DFT results

## Nb2O5 in No. 12, +2.25% shear strain between [100] and [010]
HSE06 hybrid DFT results
calculated bandgap: 4.1 eV
experimental value: unstrained Nb2O5 (U3O8 type): band gap = 3.3 eV

## PbGe3Se6 in No. 6, +4.5% shear strain between [100] and [010]
HSE06 hybrid DFT results
calculated bandgap: 0.0 eV

## AgGaSe2 in No. 115
vdW-DF3-opt2 results
calculated bandgap: 0.0 eV
experimental value: AgGaSe2 (I-42d): band gap = 1.7 eV (optical absorption edge)

## Mg2Cd3Se4Te in Imm2
HSE06 hybrid DFT results
calculated bandgap: 1.8 eV

## Cu12In3Sn in No. 123
HSE06 hybrid DFT results
calculated bandgap: 0.0 eV

## Al2Se3 in No. 33
HSE06 hybrid DFT results
calculated bandgap: 1.9 eV
experimental value: Al2Se3 (wurtzite, P63mc): band gap = 3.1 eV (298 K)

## FeNi7B4 in No. 35, +1.5% shear strain between [001] and [010]
HSE06 hybrid DFT results
calculated bandgap: 0.0 eV

## Ba3SrFe2Se9 in P3m1, at 6 GPa
HSE06 hybrid DFT results
remark: not the ground state
calculated bandgap: 0.0 eV

## Pt6AgAu in No. 123, -1.5% biaxial strain in the (001) plane
TPSS results
calculated bandgap: 0.0 eV

## tetragonal rutile SnO2, +3% biaxial strain in the (100) plane, other dimensions held
B3LYP results
calculated bandgap: 2.4 eV
experimental value: unstrained SnO2 (rutile, P42/mnm): band gap = 3.5 eV

## Li2TiF6 in No. 136, +2.4% biaxial strain in the (100) plane, other dimensions held
HSE12 results
calculated bandgap: 7.3 eV

## Ba2SrY3Ag3Ga3 in Imm2
r2SCAN meta-GGA results
calculated bandgap: 0.0 eV

## In5PAs4 in No. 82, at 3 GPa
DFT (PBEsol) results
remark: doubtful: the gap is so narrow that the bands may be crossed or inverted
calculated bandgap: 0.1 eV

## Cs8SeSTe2 in No. 10, on the lattice of Rb8SeSTe2
r2SCAN meta-GGA results
calculated bandgap: 2.4 eV

## HfMn3Ga8 in No. 156, at 6 GPa
BLYP results
calculated bandgap: 0.0 eV

## Mg3Al2P4 in No. 15, at 3 GPa
mTASK results
calculated bandgap: 2.6 eV

## GaAl2Sb3 in No. 156
DFT (PBEsol) results
calculated bandgap: 0.5 eV

## CuCdGe2As4 in No. 82, +1.2% biaxial strain in the (001) plane
r2SCAN meta-GGA results
calculated bandgap: 0.0 eV

## SrNiPt3S5O3 in No. 8
HISS results
calculated bandgap: 1.8 eV

## CaNbVO6 in No. 8, +4.5% shear strain between [010] and [100]
HSE06 hybrid DFT results
calculated bandgap: 4.0 eV

## Sr3Ca3Zn2 in No. 47
DFT (PBEsol) results
calculated bandgap: 0.0 eV

## AlB3N4 in No. 38
DFT (PBEsol) results
calculated bandgap: 4.5 eV

## Ta5C3P2 in No. 166
HSE12s results
calculated bandgap: 0.0 eV

## NiNbGe2 in No. 129, spins alternating (110) planes
DFT (PBEsol) results
calculated bandgap: 0.0 eV